DFT results

| Crystal | Space group | Case | measured | Functional | Remark | Result |
|---|---|---|---|---|---|---|
| C1 Cu1 N1 S1 | P6$_3$mc, no. 186 | niobium-on-copper substitution, 1 in 8 | undoped C1 Cu1 N1 S1 (P63mc): band gap = 3.6 eV | HSE | - | calculated max. energy gap near E$_F$ 1.408 eV; calculated HOMO-LUMO energy gap ΔE$_{HL}$ 1.290 eV |
| Ba3 O9 Sc2 W1 | P$\bar{3}$m1, no. 164 | - | - | SG4 | - | calculated max. energy gap near E$_F$ 2.516 eV; calculated HOMO-LUMO energy gap ΔE$_{HL}$ 2.516 eV |
| Ba1 S4 Sr3 | Cmmm, no. 65 | - | - | PBEsol0 | - | calculated max. energy gap near E$_F$ 3.910 eV; calculated HOMO-LUMO energy gap ΔE$_{HL}$ 3.910 eV |
| Al1 In6 P1 Sb6 | P1, no. 1 | mercury-on-indium substitution (site 3 of 3), 1 in 12 | - | r²SCAN | - | calculated max. energy gap near E$_F$ 0.308 eV; calculated HOMO-LUMO energy gap ΔE$_{HL}$ 0.000 eV |
| As3 Ga1 In2 | P2$_1$, no. 4 | - | - | r²SCAN | - | calculated max. energy gap near E$_F$ 0.232 eV; calculated HOMO-LUMO energy gap ΔE$_{HL}$ 0.232 eV |
| Na2 Pd1 S2 | Cmc2$_1$, no. 36 | calcium-on-sodium substitution (7-fold site), 1 in 12 | - | r²SCAN | - | calculated max. energy gap near E$_F$ 1.145 eV; calculated HOMO-LUMO energy gap ΔE$_{HL}$ 0.000 eV |
| Mg1 O3 V1 | Cmcm, no. 63 | - | - | DD-r²SCANH | - | calculated max. energy gap near E$_F$ 5.618 eV; calculated HOMO-LUMO energy gap ΔE$_{HL}$ 5.618 eV; maximum atom-resolved spin moment 0.804 μB |
| Hg2 Se2 Te5 Zn5 | P1, no. 1 | neutral mercury-site vacancy (next to 1 Se and 3 Te), 28-atom cell | - | HSE | doubtful: the run may have ended in a false, metastable or unconverged electronic or spin state | calculated max. energy gap near E$_F$ 1.170 eV; calculated HOMO-LUMO energy gap ΔE$_{HL}$ 0.000 eV |
| B1 O3 Sb1 Sr3 | P6$_3$/mmc, no. 194 | - | - | DD-r²SCANH | - | calculated max. energy gap near E$_F$ 3.590 eV; calculated HOMO-LUMO energy gap ΔE$_{HL}$ 3.590 eV |
| Bi1 Br6 Cs1 Sr1 | P312, no. 149 | neutral bromine-site vacancy, 27-atom cell | - | r²SCAN+D4 | - | calculated max. energy gap near E$_F$ 1.770 eV; calculated HOMO-LUMO energy gap ΔE$_{HL}$ 1.364 eV |
| La1 O6 Sc3 | R3, no. 146 | neutral interstitial copper atom, 40-atom cell | - | HISS | - | calculated max. energy gap near E$_F$ 3.774 eV; calculated HOMO-LUMO energy gap ΔE$_{HL}$ 1.736 eV; total spin moment m$_s$ of the cell 1 μB; maximum atom-resolved spin moment 0.315 μB |
| Pb5 S2 Se1 Te2 | C2, no. 5 | arsenic-on-sulfur substitution (site 1 of 2), 1 in 6 | - | r²SCAN | - | calculated max. energy gap near E$_F$ 0.607 eV; calculated HOMO-LUMO energy gap ΔE$_{HL}$ 0.000 eV |
| Pb5 S5 Se1 Sn1 | P3m1, no. 156 | - | - | r²SCAN | - | calculated max. energy gap near E$_F$ 0.491 eV; calculated HOMO-LUMO energy gap ΔE$_{HL}$ 0.491 eV |
| NaCaLuH6 | P-6 | neutral Na-on-Ca antisite, 54-atom cell | - | MS0 | - | calculated max. energy gap near E$_F$ 3.852 eV; calculated HOMO-LUMO energy gap ΔE$_{HL}$ 0.000 eV |
| F1 H3 K4 | Pm$\bar{3}$m, no. 221 | - | - | TASK | - | calculated max. energy gap near E$_F$ 6.221 eV; calculated HOMO-LUMO energy gap ΔE$_{HL}$ 6.221 eV |
| Hg2 Mg3 Se5 | I$\bar{4}$m2, no. 119 | - | - | HSE | - | calculated max. energy gap near E$_F$ 1.413 eV; calculated HOMO-LUMO energy gap ΔE$_{HL}$ 1.413 eV |
| delafossite CuInO$_2$ | - | niobium-on-indium substitution, 25% Nb | - | HSE | doubtful: the moment doesn't fit the electron count, so bands are partly filled on this k-mesh | calculated max. energy gap near E$_F$ 1.013 eV; calculated HOMO-LUMO energy gap ΔE$_{HL}$ 0.000 eV; total spin moment m$_s$ of the cell 1.778 μB; maximum atom-resolved spin moment 1.281 μB |
| Mg2SiO4 | Fd-3m | Rh substituting for Mg, 1 in 8 | undoped Mg2SiO4 (forsterite, Pnma): band gap = 8.4 eV (single crystal) | DSH | - | calculated max. energy gap near E$_F$ 4.563 eV; calculated HOMO-LUMO energy gap ΔE$_{HL}$ 4.563 eV; total spin moment m$_s$ of the cell 1 μB; maximum atom-resolved spin moment 0.779 μB |
| Gd2 O7 Ti2 | Fd$\bar{3}$m, no. 227 | phosphorus-on-oxygen substitution (next to 4 Gd), 1 in 28 | undoped Gd2 O7 Ti2 (cubic pyrochlore, Fd-3m): band gap = 3.5 eV | HISS | doubtful: the cell isn't fully relaxed | calculated max. energy gap near E$_F$ 2.087 eV; calculated HOMO-LUMO energy gap ΔE$_{HL}$ 2.087 eV; total spin moment m$_s$ of the cell 57 μB; maximum atom-resolved spin moment 6.938 μB |
| Mo1 Se3 Te5 W3 | P3m1, no. 156 | - | - | r²SCAN0 | - | calculated max. energy gap near E$_F$ 1.571 eV; calculated HOMO-LUMO energy gap ΔE$_{HL}$ 1.571 eV |
| GeS2 | P42/nmc | - | GeS2 (phase not stated): band gap = 3.4 eV | r²SCAN-L | - | calculated max. energy gap near E$_F$ 1.404 eV; calculated HOMO-LUMO energy gap ΔE$_{HL}$ 1.404 eV |
| quartz-type GeO$_2$ | - | selenium-on-oxygen substitution, 4.17% Se | undoped GeO2 (hexagonal, quartz type, P3121): band gap = 6.6 eV | HSE | - | calculated max. energy gap near E$_F$ 3.411 eV; calculated HOMO-LUMO energy gap ΔE$_{HL}$ 3.411 eV |
| Se4 Sn1 Zn2 | P$\bar{4}$2m, no. 111 | neutral tin self-interstitial, 28-atom cell | - | r²SCAN | - | calculated max. energy gap near E$_F$ 0.280 eV; calculated HOMO-LUMO energy gap ΔE$_{HL}$ 0.280 eV |
| Ge1 O8 Si2 Sn1 | P2/m, no. 10 | neutral oxygen-site vacancy (next to 2 Si), 48-atom cell | - | HSE | - | calculated max. energy gap near E$_F$ 4.221 eV; calculated HOMO-LUMO energy gap ΔE$_{HL}$ 4.221 eV |
| alpha-NiMoO$_4$ | - | iron-on-nickel substitution (site 2 of 2), 1 in 4 | undoped NiMoO4 (C2/m): band gap = 2.2 eV | HSE03 | - | calculated max. energy gap near E$_F$ 1.421 eV; calculated HOMO-LUMO energy gap ΔE$_{HL}$ 1.413 eV; total spin moment m$_s$ of the cell 10 μB; maximum atom-resolved spin moment 3.539 μB |
| tausonite (SrTiO$_3$) | - | tungsten-on-titanium substitution, 1 in 8 | undoped SrTiO3 (perovskite, Pm-3m): band gap = 3.26 eV | GGA-PBEsol | doubtful: the moment doesn't fit the electron count, so bands are partly filled on this k-mesh | calculated max. energy gap near E$_F$ 1.727 eV; calculated HOMO-LUMO energy gap ΔE$_{HL}$ 0.000 eV |
| InGaAl2P4 | P-4m2 | Cd substituting for Al (site 3 of 3), 1 in 8 | - | r²SCAN+rVV10+SOC | - | calculated max. energy gap near E$_F$ 1.496 eV; calculated HOMO-LUMO energy gap ΔE$_{HL}$ 0.000 eV |
| Cl3 Ge1 Na1 | R3c, no. 161 | neutral sodium-site vacancy, 30-atom cell | - | mBEEF | - | calculated max. energy gap near E$_F$ 3.502 eV; calculated HOMO-LUMO energy gap ΔE$_{HL}$ 0.000 eV |
| wurtz-stannite Cu$_2$HgSiS$_4$ | - | zinc-on-mercury substitution, 1 in 4 | - | mBJ | - | calculated max. energy gap near E$_F$ 1.119 eV; calculated HOMO-LUMO energy gap ΔE$_{HL}$ 1.119 eV |
| 21R-SiC | R3m | Sn substituting for Si (site 1 of 7), 14.3% Sn | undoped SiC (21R, R3m): band gap = 2.86 eV (exciton energy gap, at 4.2 or 6 K) | MS-B86bl | - | calculated max. energy gap near E$_F$ 0.747 eV; calculated HOMO-LUMO energy gap ΔE$_{HL}$ 0.747 eV |
| K2 Nb1 O6 Ta1 | Imm2, no. 44 | neutral oxygen-site vacancy (site 2 of 3), 30-atom cell | undoped KTa0.5Nb0.5O3 (alloy): band gap = 3.6 eV | HSE | - | calculated max. energy gap near E$_F$ 2.935 eV; calculated HOMO-LUMO energy gap ΔE$_{HL}$ 0.000 eV |
| alpha-Ge$_3$N$_4$ | - | - | - | B3PW91 | - | calculated max. energy gap near E$_F$ 4.121 eV; calculated HOMO-LUMO energy gap ΔE$_{HL}$ 4.121 eV |